Calculated properties

Q: What does PBEsol give for HfO8Si2Ti in #47 (-3% equibiaxial strain in (010))?
A: The harmonic mean of the directional hole effective masses is 2.025 m₀, the total energy per atom referenced to zero strain is 39.45 meV atom⁻¹ and the half-trace of the in-plane stress tensor (compression negative) is -22.54 GPa.

Task: estimate the r²SCAN result for GeO6SiTi in #3 (remark: doubtful).
Answer: me* 3.22 m₀

Q: What does PBEsol give for CdHgZnS3 in P3m1?
A: The softest optical mode frequency at q = 0 (negative if unstable) is 27.17 cm⁻¹.

Q: What does PBE+U give for Cr3SbF12 in Im-3m?
A: The largest local spin magnetic moment μ_spin is 2.930 μ_B.

Task: estimate the PET-OMat-S (machine-learned potential) result for AlAuLiPb in #216.
Answer: second-order elastic constant C11 27.92 GPa, second-order elastic constant C12 50.06 GPa and second-order elastic constant C44 -15.86 GPa

Task: estimate the rev-vdW-DF2 result for Se2SnZn in #99.
Answer: softest optical mode frequency at q = 0 (negative if unstable) 41.82 cm⁻¹

Q: What does PBE give for gadolinium copper oxide in #139?
A: The cell volume per atom is 13 Å^3/atom.
When Gd2CuO4 (I4/mmm) is measured, the volume is 12.85 Å³/atom (diffraction).

Q: What does r²SCAN give for Ti2C in Fd-3m?
A: The cell volume per atom is 13 Å^3/atom.

Q: What does PBE give for FeMgO3 in #148?
A: The unit-cell parameter a is 4.954 Å, the lattice constant c is 13.71 Å, the ρ is 4.381 g cm⁻³, the ⟨dNN⟩ is 1.919 Å, the shortest O–neighbor distance in the first coordination shell is 1.894 Å and the longest O–neighbour distance in the first coordination sphere is 2.191 Å.

Q: What does PBE give for Ga2CO in P3m1?
A: The density of states N(E) averaged over approximately EF ± 0.2 eV is 0.130 states/eV per atom.

Q: What does PBEsol give for AlN2Y in #166 (remark: without LO-TO splitting)?
A: The highest-frequency Γ mode without LO–TO splitting is 622 cm⁻¹.

Q: What does PET-OMAD-S (machine-learned potential) give for C8Ta7Zr in #10 (at 2.5 GPa)?
A: The cell volume per atom is 11 Å^3/atom.

Task: estimate the GFN1-xTB (tight binding) result for C8GeSi7 in #160 (-3% [0001] uniaxial strain, lateral dimensions fixed).
Answer: theoretical Eg 2.1 eV

Q: What does RPBE give for L10 iron platinum in #123?
A: The net magnetic moment μ is 1.7 μ_B/atom.
Experimentally, it has a net moment of 1.7 μB/atom.

Q: What does r²SCAN give for C2N3Ti5 in #166 (cell parameters taken from Zr5C2N3)?
A: The theoretical Eg is 0.0 eV.

Q: What does MACE-MPA-0 (machine-learned potential) give for willemite-II trisilicon tetranitride in #220 (-1% equibiaxial strain in (001))?
A: The cell volume per atom is 10 Å^3/atom.
Experimentally, unstrained Si3N4 (P63/m) has a volume of 10.39 Å³/atom (150 K, diffraction).

Task: estimate the SevenNet-0+D3(BJ) (machine-learned potential) result for GeO4Si in #186.
Answer: cell volume per atom 19 Å^3/atom

Q: What does PW91 give for SeSnTe4Zn4 in #99?
A: The ΔEf is 0.0 eV per atom.

Q: What does EAM (force field) give for CoCuFePd in #47 (+1.5% equibiaxial strain in (001)) (remark: doubtful: it relaxed to a cell whose proportions differ from the given one's by over 8%)?
A: The cell volume per atom is 13 Å^3/atom.

Q: What does PBE give for titania in #29 (at 10 GPa)?
A: The cell volume per atom is 9 Å^3/atom.
In experiments on TiO2 (P42/mnm) at ambient pressure, the volume is 10.40 Å³/atom (diffraction).

Q: What does PBE give for CdI2-type palladium ditelluride (at 3 GPa)?
A: The in-plane ρλ product is 12.08 10⁻¹⁶ Ω m² and the c-axis resistivity–mean free path product is 13.33 10⁻¹⁶ Ω m².

Q: What does HSE06@PBE give for LaLuO3 in Pnma (remark: doubtful)?
A: The theoretical Eg is 7.5 eV.
When it is measured, the optical gap is 5.6 eV (perovskite).

Q: What does PBE give for GaO3Y in #140 (at 9 GPa)?
A: The cell volume per atom is 11 Å^3/atom.

Q: What does PBEsol give for BeMgS4Zn2 in #160 (+2.4% [1-100] uniaxial strain, lateral dimensions fixed)?
A: The ⟨dNN⟩ is 2.261 Å, the shortest Be–neighbor distance in the first coordination shell is 2.084 Å and the longest Be–neighbour distance in the first coordination sphere is 2.309 Å.